Simulation summary

Zr2V3W4Mo (Cmm2), +2% uniaxial strain along [010]
functional: r2SCAN
lattice parameter a: 3.131 Å
cell length b: 4.692 Å
c: 22.05 Å
ρ_calc: 11.96 g/cm3
average nearest-neighbor distance ⟨dNN⟩: 2.613 Å
shortest V–neighbor distance in the first coordination shell: 2.526 Å

Ti2Au (I4/mmm, No. 139), under 1.5 GPa pressure
functional: PBEsol
lattice parameter a: 2.985 Å
c: 11.08 Å
ρ_calc: 9.841 g/cm3
average nearest-neighbor distance ⟨dNN⟩: 2.793 Å
average of the 12 shortest interatomic distances from the Au site: 2.873 Å

CuTaS3 (Pnma, No. 62), +1.2% isotropic strain within the (001) plane
functional: PBEsol
lattice parameter a: 9.494 Å
cell length b: 3.510 Å
c: 11.58 Å
ρ_calc: 5.864 g/cm3
average nearest-neighbor distance ⟨dNN⟩: 2.270 Å
shortest S–neighbor distance in the first coordination shell: 2.259 Å
observed: CuTaS3 (Pnma): a = 9.49, b = 3.53, c = 11.82 Å (diffraction, on the paper's own axes)

InGaN2 (R-3m), at 16 GPa
functional: PBEsol
lattice parameter a: 3.066 Å
c: 15.11 Å
ρ_calc: 8.604 g/cm3
average nearest-neighbor distance ⟨dNN⟩: 2.139 Å
shortest Ga–neighbor distance in the first coordination shell: 2.103 Å
longest Ga–neighbour distance in the first coordination sphere: 2.103 Å

Fe5B2Si (I4/mcm, No. 140)
functional: PBE
lattice parameter a: 5.504 Å
c: 10.29 Å
observed: a = 5.556, c = 10.348 Å (tetragonal Cr5B3-type, X-ray powder diffraction)

hafnium trisulfide (P21/m, No. 11), +3% isotropic strain within the (001) plane
functional: PBE+D3(BJ)
lattice parameter a: 5.197 Å
cell length b: 3.680 Å
c: 8.725 Å
ρ_calc: 5.512 g/cm3
average nearest-neighbor distance ⟨dNN⟩: 2.337 Å
shortest S–neighbor distance in the first coordination shell: 2.083 Å
observed: HfS3 (P21/m): a = 5.092, b = 3.595, c = 8.967 Å (diffraction, on the paper's own axes); unstrained HfS3 (P21/m): density 5.7 g/cm³

ordered Ge0.625Si0.375 (P3m1, No. 156), +1% uniaxial deformation along [11-20]
functional: PBE
lattice parameter a: 3.990 Å
c: 13.06 Å
ρ_calc: 4.100 g/cm3
average nearest-neighbor distance ⟨dNN⟩: 2.424 Å
shortest Si–neighbor distance in the first coordination shell: 2.359 Å
longest Si–neighbour distance in the first coordination sphere: 2.451 Å

GaAlO3 (R3c, No. 161), +0.5% isotropic strain within the (0001) plane
functional: LDA
lattice parameter a: 4.875 Å
c: 13.05 Å
ρ_calc: 5.369 g/cm3
average nearest-neighbor distance ⟨dNN⟩: 1.876 Å
shortest O–neighbor distance in the first coordination shell: 1.868 Å
longest O–neighbour distance in the first coordination sphere: 2.077 Å

ordered In0.75Ga0.25Se0.75S0.25 (P3m1, No. 156)
functional: r2SCAN+D3(BJ)
lattice parameter a: 3.912 Å
c: 16.63 Å
ρ_calc: 5.147 g/cm3
average nearest-neighbor distance ⟨dNN⟩: 2.568 Å
shortest In–neighbor distance in the first coordination shell: 2.530 Å
longest In–neighbour distance in the first coordination sphere: 2.786 Å

hexagonal BaVSe3 (P63/mmc), +1% biaxial strain in the (0001) plane
functional: PBE
lattice parameter a: 7.082 Å
c: 5.947 Å
ρ_calc: 5.467 g/cm3
average nearest-neighbor distance ⟨dNN⟩: 2.723 Å
shortest V–neighbor distance in the first coordination shell: 2.519 Å
longest V–neighbour distance in the first coordination sphere: 2.519 Å
observed: unstrained BaVSe3 (P63/mmc): a = 6.999, c = 5.862 Å (295 K)

PtCoB2 (I-4m2, No. 119), +0.5% isotropic strain within the (001) plane
functional: PBE
lattice parameter a: 3.184 Å
c: 14.90 Å
ρ_calc: 12.12 g/cm3
average nearest-neighbor distance ⟨dNN⟩: 1.996 Å
shortest Pt–neighbor distance in the first coordination shell: 2.304 Å
longest Pt–neighbour distance in the first coordination sphere: 2.811 Å

ordered InP0.25Sb0.75 (Cm, No. 8), +2.4% isotropic strain within the (010) plane
functional: PBEsol
lattice parameter a: 15.26 Å
cell length b: 4.426 Å
c: 7.978 Å
ρ_calc: 5.355 g/cm3
average nearest-neighbor distance ⟨dNN⟩: 2.716 Å
shortest In–neighbor distance in the first coordination shell: 2.596 Å